DFT results

ZnNH (#31) | G0W0 with the Wannier-Mott model (from r2SCAN) | energy of the lowest direct exciton by G0W0 and the Bethe-Salpeter equation: 2.11 eV
ZnGaAsTe (#9) | r2SCAN+rVV10 | calculated band gap: 1.20 eV
LiNb$_{2}$Te$_{4}$ (#164) | r2SCAN+D4 | largest atomic moment: 0.20 μB | magnetisation: 0.00 T | size of the spin polarisation at Fermi level: 0.0 % | lead of parallel spins over the best other order: -0.8 meV per magnetic atom
CrCl$_{3}$ (#221) | DFT (PBE) | volume: 26.1 Å³ per atom [measured: CrCl3 (P3212): volume = 22.60 Å³/atom (diffraction)]
CuBeP (#216) | r2SCAN meta-GGA | volume: 12.6 Å³ per atom
CsRbCl$_{2}$ (#166) | r2SCAN+rVV10 | energy of formation: -2.29 eV per atom
Cd$_{3}$AsI$_{3}$ (#6) | r2SCAN+rVV10 | density: 5.13 g/cm³ | energy above competing phases: 15 meV/atom | cohesive energy: 2.13 eV/atom
TlScS$_{2}$ (#164) | HSE06 hybrid DFT | calculated band gap: 0.71 eV [measured: TlScS2 (P63/mmc): band gap = 1.51 eV (optical)]
Li5SrMgN3 (R3m) | r2SCAN meta-GGA | energy of formation: -0.56 eV per atom
TlPaF6 (R-3m) | r2SCAN meta-GGA | energy of formation: -3.53 eV per atom
CsLiSO$_{4}$ (#173) | r2SCAN meta-GGA | calculated band gap: 6.19 eV
GaTeCl (#58) | DFT (PBE) | density: 3.89 g/cm³ | energy above competing phases: -41 meV/atom | cohesive energy: 2.90 eV/atom [measured: GaTeCl (phase not stated): density = 4.17 g/cm³]
RbHfCl$_{3}$ (#194) | r2SCAN meta-GGA | volume: 27.0 Å³ per atom
monoclinic ScOF (#14) | r2SCAN meta-GGA | volume: 11.4 Å³ per atom [measured: volume = 11.46 Å³/atom (diffraction)]
Rb$_{2}$PtC$_{2}$ (#164) | HSE06 hybrid DFT | calculated band gap: 1.81 eV
wolframite-type MnMoO$_{4}$ | HSE06 hybrid DFT | calculated least direct gap: 2.94 eV | density: 5.19 g/cm³ [measured: MnMoO4 (α, C2/m): density = 4.05 g/cm³ (297 K, pycnometry)]
tetragonal CoSe (#129) | r2SCAN meta-GGA | density: 5.92 g/cm³ | cohesive energy: 3.84 eV/atom | states at Fermi level: 0.775 per eV per atom [measured: CoSe (P63/mmc): cohesive energy = 721 kJ/mol (heats of formation); CoSe (phase not stated): density = 7.65 g/cm³ (hexagonal)]
Pb$_{3}$SI$_{3}$Br (#11) | r2SCAN+rVV10 | energy of formation: -0.79 eV per atom
C$_{2}$H$_{5}$OCl (#4) | r2SCAN+D4 | density: 1.33 g/cm³ | energy above competing phases: 383 meV/atom
LiMn2NI2 (I4mm) | r2SCAN meta-GGA | net moment: 0.00 μB per atom
Ba$_{2}$LuAuO$_{4}$ (#123) | r2SCANh | energy of formation: -2.71 eV per atom
KLi$_{2}$Bi (#59) | HSE06 hybrid DFT | calculated least direct gap: 0.77 eV
IrSb2 (P21/c) | r2SCAN+rVV10 | volume: 22.1 Å³ per atom
Li$_{2}$SiN$_{2}$ (#164) | HSE06 hybrid DFT | volume: 7.8 Å³ per atom
Y$_{5}$Pd$_{2}$Bi (#140) | r2SCAN+rVV10 | energy of formation: -0.76 eV per atom
BaZnSbH (#156) | DFT (PBE) | calculated band gap: 1.03 eV
LuHCl$_{2}$ (#194) | HSE06 hybrid DFT | calculated least direct gap: 5.62 eV | density: 4.81 g/cm³
HfNbOs$_{2}$ (#225) | r2SCAN meta-GGA | volume: 16.5 Å³ per atom
La$_{3}$Co$_{2}$N$_{4}$ (#139) | r2SCAN meta-GGA | calculated band gap: 0.00 eV
Li$_{2}$MnP (#129) | r2SCAN meta-GGA | density: 2.33 g/cm³ | energy above competing phases: 143 meV/atom | cohesive energy: 2.98 eV/atom | states at Fermi level: 0.11 per eV per atom
AlSbCl$_{8}$ (#63) | r2SCAN+D4 | energy of formation: -1.24 eV per atom
K$_{2}$PdBr$_{3}$Cl (#38) | r2SCAN+rVV10 | net moment: 0.00 μB per atom